Simulation summary

Formula; Space group; Case; Theory; Remark; Result; experiment
Ag2PbSnS4; C2/m; on the lattice of Ag2PbGeS4; r2SCAN meta-GGA; -; DOS near E_F (about ±0.2 eV) 0.199 states/eV per atom; -
Co2Ni2Al3; R-3m; +1.2% (0001) biaxial strain; DFT (PBEsol); -; cell volume per atom 12 Å³ per atom; -
Li2PbO3; C2/c; -; DFT (PBE); -; cell volume per atom 11 Å³ per atom; -
δ-TiH2; Fm-3m; -; DFT (PBE); -; cell volume per atom 7 Å³ per atom; volume = 7.42 Å³/atom (diffraction)
ordered MoSe0.5Te1.5; P3m1; -; PBE+D3(BJ); -; bulk elastic modulus 50 GPa; -
Li2FeMn3O8; R-3m; -; PBE+U; -; highest spin moment of any atom 4.320 μB; -
ordered In0.4Ga0.6As; Imm2; -2.4% (001) biaxial strain; DFT (PBE); -; cell volume per atom 25 Å³ per atom; -
Mo3Ru5; Pmm2; -; DFT (PBE); -; cell volume per atom 15 Å³ per atom; -
TiO2; P42/nmc; -; DFT (PBE); -; calculated energy band gap 2.5 eV; TiO2 (anatase, I41/amd): band gap = 3.2 eV
LiCl; I4/mmm; -; vdW-DF; -; cell volume per atom 22 Å³ per atom; LiCl (Fm-3m): volume = 17.00 Å³/atom (diffraction)
TiTaCN; R3m; -; MACE-MPA-0 (machine-learned potential); -; formation enthalpy -1.1 eV/atom; -
hcp Au; P63/mmc; -; BLYP; -; bulk elastic modulus 116 GPa; Au (Fm-3m): bulk modulus = 165 GPa
ScSbO4; I-4; -; revPBE+D3(BJ)-ATM; without LO-TO splitting; highest Γ-point phonon frequency 830 cm^-1; -
wolframite NiWO4; -; +0.75% (001) biaxial strain; PW91; -; "directional harmonic mean hole mass ⟨1/m_h*⟩⁻¹ 2.378 m_0; highest spin moment of any atom 1.558 μB"; unstrained NiWO4 (P2/c): ordered moment = 2.25 μB (single crystal, for Ni, single-crystal neutron diffraction)
VS2; P-3m1; at the lattice parameters of HfS2; DFT-LDA; -; calculated energy band gap 0.0 eV; -
LuYSc2O6; P4/mmm; -; MACE-MPA-0 (machine-learned potential); without LO-TO splitting; highest Γ-point phonon frequency 827 cm^-1; -